First-principles data

According to DFT (PBEsol), Sn2Si3 (Cm) (+2% biaxial strain in the (001) plane, other dimensions held) has a calculated E<sub>gap</sub> of 0.00 eV. According to PET-MAD-S 1.6 (machine-learned potential), NbHf3O8 (C222) (+2.4% uniaxial strain along [100]) has a mean atomic volume of 13.9 Å³ per atom. At the DFT (PBE) level, Sc2GaAlN4 (R3m) (at 3 GPa) shows a static relative permittivity of 46.0. At the GW (G0W0 from PBE) level, 1T-HfSe<sub>2</sub> shows a calculated direct band gap of 2.162 eV. In experiments on it, the smallest direct gap is 2.02 eV (1T, reflectivity).